Calculated properties

cotunnite-type PbBr2 (space group Pnma) was studied in OFR2, where its volume equals 29.9 Å³ per atom. Experimentally, it has a volume of 30.32 Å³/atom (diffraction). Within rVV10, h-InO$_3$Tb is found to have a lattice constant a of 6.394 Å and a lattice constant c of 12.444 Å. In experiments on InO3Tb (P63cm), a = 6.309, c = 12.307 Å (273 K, diffraction). monoclinic Bi$_3$FeMo$_2$O$_{12}$ was studied in revPBE+D3 (remark: D3 may have made this false), where its volume equals 13.9 Å³ per atom. tetragonal CsPb2Br5 (space group I4/mcm) was studied in rVV10, where its bulk modulus equals 20 GPa. In the lab, it shows a bulk modulus of 11.5 GPa (tetragonal layered, high-pressure diffraction).